When YBO2Se (Cmc21) is calculated with DFT-HSE06, the computed widest gap in the density of states around EF is 3.308 eV and the computed HOMO-LUMO energy gap ΔEHL is 3.308 eV. Measurements on it find a band gap of 3.45 eV (optical).
When the (100) surface of PdAu2Zn6 (C2/m) (film 8.3 angstroms in thickness) is calculated with BLYP (remark: doubtful), the D(E) averaged from about 0.2 eV below to about 0.2 eV above EF is 0.372 states/eV per atom.
When MgAgInSe3 (Cm) is calculated with SCAN (remark: doubtful), the hole effective mass (harmonic mean over directions) is 0.858 m₀.
We ran DD-RSH-CAM on germanium disulfide (Pc) and found that its computed widest gap in the density of states around EF is 4.388 eV and its computed HOMO-LUMO energy gap ΔEHL is 4.388 eV. Measurements on GeS2 (phase not stated) find a band gap of 3.4 eV.
We ran DFT-HSE06 on the (100) surface of Cs2TlSb (Imm2) (9.2 Å film) and found that its ionization energy is 2.13 eV.
When the (11-20) surface of BaSr2Cu (R-3m) (4.3 Å film) is calculated with DFT-HSE06, the computed band-gap energy is 0.00 eV.
We ran DFT-PBEsol on silicon substituting for germanium (Si_Ge) in Ba2Mg6Ge3 (P31m) (1/9 substitution) and found that its D(E) averaged from about 0.4 eV below to about 0.4 eV above EF is 0.394 states/eV per atom.
We ran DFT-HSE06 on a neutral missing phosphorus atom (v_P) (site 2 of 2) in InGa4P3As2 (I-4m2) (30-atom simulation cell, with respect to the elemental phases) (remark: doubtful: it includes the strain energy of another functional's geometry) and found that its E_f is 4.03 eV.
When the (110) surface of PtNiAl2 (Fm-3m) (10.5 Å film) is calculated with MS0 (remark: doubtful: it includes the strain energy of another functional's geometry), the surface formation energy is 1.57 J/m2.
When palladium substituting for iridium (Pd_Ir) in UIrSi3 (I4mm) (1/5 substitution) is calculated with PBEsol+SOC (remark: doubtful), the D(E) averaged from about 0.4 eV below to about 0.4 eV above EF is 1.237 states/eV per atom, the net spin magnetisation per cell is 7.916 μ_B, the max. atomic spin moment ms is 1.536 μ_B and the maximum on-site orbital magnetic moment (absolute value) is 1.894 μ_B.
When Ag6Al (R-3) is calculated with DFT (LDA), the lowest q = 0 optical phonon frequency ν_opt (minus sign if imaginary) is 89.44 cm⁻¹.
When a neutral silicon-on-magnesium antisite defect (Si_Mg) (next to 2 Mg, 8 Rh and 4 Si) in Mg2Rh3Si (Cmmm) (calculated in a cell of 36 atoms) is calculated with DFT-r2SCAN, the average outward relaxation of the first-neighbor shell around the defect is -0.028 angstrom and the maximum host-atom displacement is 0.101 angstrom.